DFT results

Within PBEsol, NbZr2N3 (space group P-3m1, No. 164) is found to have a volume of 11 Å³/atom. Within SevenNet-l3i5 (machine-learned potential), Pt4NiGe5 (space group P3m1) is found to have a volume of 17 Å³/atom. Within PBE, TiVP2 (space group Imm2, No. 44) (+2.4% (010) biaxial strain) is found to have a volume of 15 Å³/atom. gallium nitride was studied in r2SCAN, where its volume equals 11 Å³/atom. In experiments on it, the volume is 11.52 Å³/atom (diffraction). cadmium orthosilicate (space group I4/mmm, No. 139) was studied in PBE, where its volume equals 11 Å³/atom. Within PBEsol, Ni2NCl (space group P-4m2) is found to have a volume of 12 Å³/atom. Within rev-vdW-DF2, AgIn2 (space group I4/mcm, No. 140) is found to have a volume of 25 Å³/atom. In the lab, it shows a volume of 22.17 Å³/atom (diffraction). iridium oxide (space group Pa-3, No. 205) was studied in MACE-MPA-0 (machine-learned potential), where its volume equals 10 Å³/atom. When IrO2 (P42/mnm) is measured, the volume is 10.68 Å³/atom (diffraction). orthorhombic strontium stannate (space group Pnma, No. 62) (ε_[010] = +2%, uniaxial) was studied in rigid-ion Morse (force field), where its volume equals 13 Å³/atom. In the lab, unstrained SrSnO3 (Pnma) shows a volume of 13.13 Å³/atom (diffraction). Within LDA, GaB3PSb2As (space group Pm, No. 6) is found to have a volume of 17 Å³/atom. Pt2AuAg (space group P2/m, No. 10) (+0.75% (001) biaxial strain) was studied in PBEsol, where its volume equals 16 Å³/atom. Within PBE, ordered Hf0.25Zr0.75O2 (space group Amm2, No. 38) (ε_[001] = -3%, uniaxial) is found to have a volume of 11 Å³/atom. ordered Ga0.5Al0.5P (space group P3m1, No. 156) was studied in PET-OMAD-S (machine-learned potential), where its volume equals 20 Å³/atom. Within PET-OMat-S (machine-learned potential), Sr2TiTaO6 (space group P4/mmm, No. 123) is found to have a volume of 13 Å³/atom. Within PBE, hexagonal molybdenum phosphide (at 1.5 GPa) is found to have a volume of 15 Å³/atom. In the lab, MoP (P-6m2) at ambient pressure shows a volume of 14.35 Å³/atom (diffraction). PrLuAgZn (space group P4mm, No. 99) was studied in PBEsol, where its volume equals 22 Å³/atom.